Simulation summary

PBE predicts that Hf2GeSi3N8 (space group Pm, no. 6) has an average volume per atom of 12.8 Å3/atom.
r2SCAN predicts that a (100)-oriented film of ThPd2Si2 (about 10 Å thick, with Fe for the outermost Pd) has a WF of 4.28 eV.
PBEsol predicts that O substituting for C in Ti2CN (space group R-3m) (1 in 7) has a lattice parameter along the a axis of 3.001 Å, a cell parameter along the c axis of 14.72 Å, an average distance from the dopant site to its 6 nearest neighbors of 2.189 Å and a change in cell volume per atom of -0.193 %.
r²SCAN+rVV10 gives CoNiB2 (100) (space group Pmn2_1, no. 31) (7.4 Å film) a WF of 5.39 eV.
PBE gives a neutral silicon vacancy (site 3 of 4) in GeSi4 (space group C2/m, no. 12) (30-atom cell) (remark: doubtful: a label or description may not fit the structure that was computed) a net spin magnetic moment per cell of 0.107 μ_B and a largest local magnetic moment (spin contribution) of 0.009 μ_B.
As measured, HfTiO4 (orthorhombic alpha-PbO2 type, disordered, Pbcn) has a formation enthalpy of -2034 kJ/mol (powder, 298 K, oxide-melt solution calorimetry with tabulated oxide enthalpies). r²SCAN+D3(BJ)-ATM gives HfTiO4 (space group I41md) an enthalpy of formation of -3.54 eV atom⁻¹.
LDA gives MnFeTe2 (space group P-3m1) a mean carrier speed at the Fermi energy of 2.923 10⁵ m/s and a largest local magnetic moment (spin contribution) of 3.987 μ_B.
HSE06 predicts that the (001) surface of hexagonal La2O3 (space group P-3m1) (12.1 Å film) has a valence band maximum below the vacuum level of 6.43 eV.
revTPSS predicts that rutile germanium(IV) oxide (001) (space group P4_2/mnm, no. 136) (7.2 Å film) has a valence band maximum below the vacuum level of 6.98 eV.
r²SCAN0 predicts that a neutral indium vacancy in LiInTe2 (lithium indium ditelluride) (space group P3m1, no. 156) (36-atom cell) (remark: doubtful) has a net spin magnetic moment per cell of 1 μ_B and a largest local magnetic moment (spin contribution) of 0.112 μ_B.
PBE gives 4H-zinc monosulfide (10-10) (space group P6_3mc, no. 186) (10.0 Å film) a surface energy γ of 0.50 J m-2.
PW91 predicts that Ba2TaSnO6 (space group Fm-3m, no. 225) (remark: doubtful: it includes the strain energy of another functional's geometry) has a ΔH_mix relative to BaSnO3 (Pm-3m) and BaTaO3 (Pm-3m) of -5.692 meV per atom.